Computed values

| compound | space group | method | computed E_gap [eV] | experimental value |
|---|---|---|---|---|
| rhombohedral NaNbO3 | R3c | DD-r2SCANH with spin-orbit coupling | 4.97 | NaNbO3 (perovskite, Pbcm): band gap 3.3 eV |
| Li2Ca3Ge2Te6 | R-3m | DFT-HSE06 | 2.10 | - |
| defect chalcopyrite CdGa2Se4 | - | DD-RSH-CAM with spin-orbit coupling | 2.75 | band gap 2.43 eV |
| Ba2PbTeO6 | R-3 | DFT-HSE06 | 3.22 | - |